At the r²SCAN+rVV10 level, CsSn7Se14 [R-3, rhombohedral] shows a magnetization M of 0.00 μB per atom. According to r²SCAN, LaMgAlSiN4 [I-4, tetragonal] has a formation enthalpy of -1.37 eV atom⁻¹. According to r²SCAN, KTi3C2O2 [R-3m] has a B_0 of 181 GPa. According to r²SCAN+rVV10, the LiInHfZrS6 (001) surface [C2/c, monoclinic] has an E_surf of 0.60 J m-2. According to r²SCAN+rVV10, the Mg4Se3S (310) surface [Pm-3m, cubic] has an E_surf of 0.69 J m-2. At the G0W0 with spin-orbit coupling level, Hg2CdZnSeS3 [Cm] shows a calculated bandgap energy of 1.21 eV. According to r²SCAN, Ca2MgSi2 [P4/mbm, tetragonal] has a magnetization M of 0.10 μB per atom. At the r²SCAN+rVV10 level, the (110) surface of LaAlN2 [P4/nmm] shows an ionization potential of 4.71 eV. According to r²SCANh, beta-cadmium monouranate has a calculated E_g (direct) of 3.34 eV and a mass density of 8.12 g/cc. According to r²SCAN, AgGaAl2P2S2 [Pmc2_1, orthorhombic] has a B_0 of 78 GPa. According to G0W0@r²SCAN (with r²SCAN's spin-orbit coupling added), SrCd2As2 [P-3m1, trigonal] has a calculated lowest direct G₀W₀ quasiparticle gap including SOC of 0.91 eV and a calculated G₀W₀+SOC gap difference E_g(direct) − E_g(fundamental) of 0.00 eV. At the the study of adsorption in BEEF-vdW (on RPBE's structures) level, the antiperovskite Ni3InN (100) surface (slab: large) shows a BEEF-vdW ensemble uncertainty in the H adsorption energy of 0.15 eV. According to r²SCAN, ZnAl3SnAs5 [C222] has a calculated bandgap energy of 0.85 eV. According to r²SCAN, boron monoarsenide (BAs) [P6_3mc, hexagonal] has a cell volume per atom of 13.7 A^3/atom. Experiment gives BAs (F-43m) a volume of 13.63 Å³/atom (diffraction). According to r²SCAN, CsLaRu4As4 [P4/mmm, tetragonal] has an elastic shear modulus of 36 GPa and an elastic modulus of 93 GPa. According to r²SCAN, Rh2Pd5Au6Hg2Cd12 [C2/m, monoclinic] has a calculated bandgap energy of 0.00 eV. According to r²SCANh, LN-type zinc tin trioxide has a magnetization M of 0.00 μB per atom. At the r²SCAN level, Si4O7Te [P-62c, hexagonal] shows an elastic shear modulus of 21 GPa and an elastic modulus of 44 GPa. At the r²SCAN level, the MnFe6Co (11-23) surface [R-3m, rhombohedral] shows an E_surf of 2.53 J m-2. According to r²SCAN+rVV10, CsBaTa3Ru8In2Sn5 [Pmm2, orthorhombic] has a cell volume per atom of 22.9 A^3/atom. At the HSE06 level, SrV2O6 [Pnma] shows a calculated E_g (direct) of 4.35 eV. At the r²SCAN level, CaNi5In [R-3m] (remark: the magnetic order is undecided) shows a maximum magnetic moment on an individual atom of 0.52 μB, a magnetization of 0.00 T, an abs(P(E_F)) of 0.00 % and a magnetic energy difference ΔE = E_other − E_FM (lowest-energy other order) of -1 meV per magnetic atom. According to r²SCAN+U, scaled to measurement, SrLaMgHfO5F [P21] has a Mn²⁺ emission energy (r2SCAN+U) of 1.59 eV. At the r²SCAN level, CuAu3Al2 [Pmc2_1, orthorhombic] shows a formation enthalpy of -0.31 eV atom⁻¹. At the r²SCAN level, Pt8Ge5As3S8 [P1, triclinic] shows a formation enthalpy of -0.58 eV atom⁻¹. According to r²SCAN+U, hexagonal strontium nickelate [P6_3/mmc, hexagonal] has a mass density of 5.44 g/cc and an energy above the convex hull of competing phases of 17 meV per atom. At the r²SCAN+rVV10 level, ZnAlSe2 [P-3m1] shows an elastic shear modulus of 20 GPa and an elastic modulus of 51 GPa. At the HSE06 level, YScN2 [R-3m] shows a formation enthalpy of -1.88 eV atom⁻¹. At the r²SCAN level, Mn2FeAl3 [P4/mmm, tetragonal] shows a cell volume per atom of 13.3 A^3/atom. At the r²SCAN level, Cs2AuTi9N12 [P-1, triclinic] shows a mass density of 4.52 g/cc, a crystal binding energy relative to isolated atoms of 5.84 eV atom⁻¹ and a DOS at the Fermi level of 0.25 per eV per atom. According to r²SCAN+U+rVV10, CuO2 [P21/c] has a cell volume per atom of 9.7 A^3/atom. Measurements on CuO2 (Fmmm) find a volume of 18.93 Å³/atom (diffraction). At the a fit to the RPA's screening (on r²SCAN's bands) level, LiSr3Ca2YMg11N12 [Cm, monoclinic] shows an inverse screening length μ of 1.31 Å⁻¹.